Simulation summary

GFN1-xTB (tight binding) predicts that WS3 (Pm-3m) (+2.4% biaxial strain in the (111) plane) has an atomic volume of 25.8 Å3/atom. PBEsol predicts that cubic magnesium stannide (under 2 GPa pressure) (remark: without LO-TO splitting) has a top zone-centre optical mode of 231 cm-1. In the lab, Mg2Sn (antifluorite, Fm-3m) at ambient pressure shows a highest zone-centre phonon of 221 cm⁻¹ (ceramic, 300 K, Raman spectroscopy). AM05 predicts that Hf2CSi (Pmmn, #59) (under 3 GPa pressure) has an atomic volume of 15.0 Å3/atom. LDA gives PbF2 (Fm-3m) (-3% biaxial strain in the (111) plane) an atomic volume of 15.8 Å3/atom. Measurements on unstrained PbF2 (Fm-3m) find a volume of 17.46 Å³/atom (diffraction). PBE+D3(BJ) gives WSTe (R3m, #160) a ΔH_f of -0.45 eV per atom. r²SCAN gives TaVSi4 (P2, #3) (+1% (100) biaxial strain) a computed band gap of 0.00 eV. PBE gives indium fluoride (InF3) (Pnma, #62) (remark: doubtful) a m_h* (harmonic average over directions) of 4.925 m₀. PET-OMat-S+D3(BJ) (machine-learned potential) predicts that In2GaAsSb2 (P3m1, #156) (remark: without LO-TO splitting) has a top zone-centre optical mode of 209 cm-1.